AuCu (P$\bar{6}$m2), neutral Cu vacancy (V$_\text{Cu}$), 36-atom cell; GGA-PBE (remark: doubtful); average DOS within approximately ±0.4 eV of the Fermi level 0.316 states/eV per atom
Ga$_{3}$SbAs$_{2}$(11$\bar{2}$0) slab (P3m1), 4.2 Å film; PBE+D3(BJ); calculated minimum direct band gap 1.573 eV
Ge$_{7}$Si$_{3}$ (R3m); MACE-MPA-0 (machine-learned potential); elastic stiffness c44 39.14 GPa
hexagonal GeO$_{2}$(0001) slab, 5.7 Å film; AM05; surface energy per unit area 1.60 J m⁻²
Ga2SeS, neutral Ga vacancy (next to 1 Ga and 3 Se) in a sheet, 36-atom cell; GGA-PBE; vertical distance between the top and bottom atoms 5.003 Å; average outward displacement of the defect's nearest neighbors -0.291 Å; maximum host-atom displacement Δr$_{max}$ 1.440 Å
ε-InSe, two-dimensional (2D) nanosheet, 3 layers; PBE+D3(BJ); electron affinity (EA) 4.71 eV; vs measured: InSe (layered, R3m): electron affinity 4.45 eV (few layers)
monoclinic NbTe2 (C2/m), neutral Te vacancy (site 2 of 3), 27-atom cell; GGA-PBEsol; average DOS within approximately ±0.4 eV of the Fermi level 0.471 states/eV per atom
Li$_{2}$ZnOSe (P4/mmm); HSE; calculated largest energy gap near the Fermi level 1.248 eV; calculated HOMO-LUMO gap 1.248 eV
rock-salt PbSe (Fm-3m), (110) surface, 13.2 Å film; HSE; calculated minimum direct band gap 1.522 eV; vs measured: bulk PbSe (rocksalt, Fm-3m): smallest direct gap 0.29 eV (300 K, direct)
orthorhombic CdMg3SeTeS2 (Pmm2, #25); GGA-PBEsol; electron effective mass m* 0.20 m_e
AlN, neutral antisite N on the Al sublattice (N$_\text{Al}$) in a sheet, 32-atom cell; HSE03 (remark: doubtful: differences from other cells or methods may come from unequal k-meshes, smearings or other settings); valence band maximum below the vacuum level 2.94 eV
W$_{3}$SiC$_{4}$ (P$\bar{4}$3m); GGA-PBEsol; polycrystalline P-wave velocity 5.735 km s⁻¹; polycrystalline transverse sound velocity 2.573 km s⁻¹; θ$_{D}$^el 375.9 K
Nb4S3Se5 (P3m1), Br substituting for Se (site 5 of 5), 1 in 15; LDA (remark: doubtful); average DOS within approximately ±0.4 eV of the Fermi level 0.686 states/eV per atom
Au3CuSn4 (C2/m), (100) surface, 5.4 Å film; r²SCAN (remark: doubtful: it includes the strain energy of another functional's geometry); surface energy per unit area 0.90 J m⁻²
Ti$_{3}$VO$_{8}$ (Cmmm), Sc incorporated on the Ti sublattice (Sc$_\text{Ti}$) (site 1 of 2), 1 in 6; GGA-PBEsol; M$_{tot}$ per cell 0.997 μ_B; highest spin magnetic moment among all atomic sites 0.557 μ_B
Hf3Se5S (P31m); PBE+D3(BJ); average volume per atom 23.9 Å³/atom